According to r2SCAN meta-GGA, MnIrZn₄ (space group No. 12) has a DOS within ~0.4 eV of EF of 0.225 states/eV per atom and a largest local magnetic moment (spin contribution) of 3.996 μB.
In experiments on UGa3 (Cu3Au type, Pm-3m), the ordered moment is 0.72 μB (for U, 4.2 K, neutron diffraction). At the WC level, UGa₃ (space group No. 123) (remark: not the ground state) shows a DOS within ~0.4 eV of EF of 1.576 states/eV per atom and a largest local magnetic moment (spin contribution) of 1.517 μB.
At the DFT (PBEsol) level, LiCa₅Cd₅Sn (space group No. 44) shows a DOS within ~0.4 eV of EF of 0.539 states/eV per atom.
According to MVS, PuRu2Si2 (space group Fmmm) (+1.2% biaxial strain in the (001) plane) (remark: not the ground state) has a DOS within ~0.4 eV of EF of 0.541 states/eV per atom and a largest local magnetic moment (spin contribution) of 4.882 μB.
In the lab, unstrained Sr2CuFeO3Se (P4/nmm) shows an ordered moment of 4.07 μB (for Fe, 1.5 K, neutron powder diffraction). At the optPBE-vdW level, Sr₂CuFeO₃Se (space group No. 129) (lattice fixed to that of Ca₂CuFeO₃Se) shows a DOS within ~0.4 eV of EF of 0.374 states/eV per atom, a near-EF spin polarization of -62.61 % and a largest local magnetic moment (spin contribution) of 3.287 μB.
According to r2SCAN meta-GGA, SiTe₂ (space group No. 205) has a DOS within ~0.4 eV of EF of 0.553 states/eV per atom.
According to WC, PtNi5Si6 (space group Pmm2) has a DOS within ~0.4 eV of EF of 0.281 states/eV per atom.
According to DFT (PBEsol), MgMnCu₄Al₂ (space group No. 123) (lattice fixed to that of MgMnCu₄Zn₂) has a DOS within ~0.4 eV of EF of 0.377 states/eV per atom and a largest local magnetic moment (spin contribution) of 3.136 μB.
At the DFT (PBEsol) level, BeAg₂GeSe₄ (space group No. 40) shows a DOS within ~0.4 eV of EF of 0.392 states/eV per atom.
At the r2SCAN+D4 level, C20H20F6O4PS12 (space group P-1) (+0.75% uniaxial strain along [010]) shows a DOS within ~0.4 eV of EF of 0.068 states/eV per atom.
According to MN12-L, Ta₃W₂Al₆ (space group No. 65) has a DOS within ~0.4 eV of EF of 0.431 states/eV per atom.
According to DFT (PBEsol), Sn₇Si₂C₃ (space group No. 156) has a DOS within ~0.4 eV of EF of 0.388 states/eV per atom.
At the DFT (PBEsol) level, HfZr₆In (space group No. 38) (under uniaxial strain of -0.8% in the [001] direction) shows a DOS within ~0.4 eV of EF of 1.212 states/eV per atom, an E_strain of 0.371 meV atom⁻¹ and a uniaxial stress (+ tensile, − compressive) of -0.832 GPa.
According to SOGGA, BaAu2 (space group Cmmm) has a DOS within ~0.4 eV of EF of 0.393 states/eV per atom.
At the DFT-LDA level, CoCu₂Sb₈ (space group No. 2) shows a DOS within ~0.4 eV of EF of 0.433 states/eV per atom.
According to DFT-LDA, Fe₃Pt₂Pd (space group No. 123) (ferromagnetic alignment) has a DOS within ~0.4 eV of EF of 0.795 states/eV per atom, a near-EF spin polarization of -34.22 % and a largest local magnetic moment (spin contribution) of 2.816 μB.
According to DFT-LDA, WSnPt₂S₈ (space group No. 12) has a DOS within ~0.4 eV of EF of 0.358 states/eV per atom.
At the r2SCAN meta-GGA level, In₂AlSe₄ (space group No. 82) shows a DOS within ~0.4 eV of EF of 0.263 states/eV per atom and an energy difference ΔE with respect to the I4̄2m ordered configuration of 10.83 meV atom⁻¹.
At the HSE12s level, NbW2Al (space group P4/mmm) (P4/mmm order with 33% unlike pairs) shows a DOS within ~0.4 eV of EF of 0.532 states/eV per atom.
At the DFT (PBEsol) level, TaWS₅ (space group No. 15) shows a DOS within ~0.4 eV of EF of 0.542 states/eV per atom.
According to HSE06 hybrid DFT, Ta₂TiNb₁₂ (space group No. 87) (under uniaxial strain of -0.75% in the [001] direction) has a DOS within ~0.4 eV of EF of 1.160 states/eV per atom, an E_strain of 0.451 meV atom⁻¹ and a uniaxial stress (+ tensile, − compressive) of -1.017 GPa.
According to rSCAN, WPt3Se8 (space group C2/m) has a DOS within ~0.4 eV of EF of 0.346 states/eV per atom.
At the SCAN+rVV10 level, Ta3FeCo7Sn (space group R3m) (at 3 GPa) shows a DOS within ~0.4 eV of EF of 1.002 states/eV per atom, a near-EF spin polarization of -16.59 % and a largest local magnetic moment (spin contribution) of 2.079 μB.
At the DFT (PBEsol) level, Au₉InSn₂ (space group No. 187) (+1.5% isotropic strain within the (0001) plane) shows a DOS within ~0.4 eV of EF of 0.326 states/eV per atom and a mean in-plane stress (negative in compression) of 0.384 GPa.
According to DFT (PBEsol), TiNb₃S₆Se₂ (space group No. 166) has a DOS within ~0.4 eV of EF of 0.495 states/eV per atom.
At the DFT-LDA level, Ti₈Ir₃Cu₅ (space group No. 99) shows a DOS within ~0.4 eV of EF of 0.913 states/eV per atom.
According to BLYP, HT-TiPtGe (space group Pnma) (remark: doubtful: the average over energy may be far from the value at the Fermi level itself, and can even change the other way) has a DOS within ~0.4 eV of EF of 0.485 states/eV per atom.
According to DFT (PBEsol), Y₃As₂Bi (space group No. 164) (P3m1 ordered phase, 17% dissimilar pairs) (remark: doubtful: a label or description may not fit the structure that was computed) has a DOS within ~0.4 eV of EF of 0.188 states/eV per atom and a relative energy vs. the P3̄m1 ordering with 33% heteroatomic pairs of 0.155 meV atom⁻¹.
At the DFT (PBEsol) level, RuBi₂O₆ (space group No. 12) (-0.8% isotropic strain within the (100) plane) shows a DOS within ~0.4 eV of EF of 0.328 states/eV per atom, an E_strain of 1.495 meV atom⁻¹ and a mean in-plane stress (negative in compression) of -2.039 GPa.
At the PBEsol+SOC level, Ta2CrGe3C6 (space group P3m1) (on the lattice of Ta2TiGe3C6) shows a DOS within ~0.4 eV of EF of 0.356 states/eV per atom, a largest local magnetic moment (spin contribution) of 2.001 μB and a max. abs. orbital moment on a single atom of 0.017 μB.
According to HSE06 hybrid DFT, InB₅P₃As₃ (space group No. 8) (+4.5% shear deformation between [100] and [010]) has a DOS within ~0.4 eV of EF of 0.091 states/eV per atom.
At the DFT (PBEsol) level, La4CuO7 (space group C2/m) (+1.6% uniaxial strain along [100]) shows a DOS within ~0.4 eV of EF of 0.064 states/eV per atom, an E_strain of 1.513 meV atom⁻¹ and a uniaxial stress (+ tensile, − compressive) of 2.094 GPa.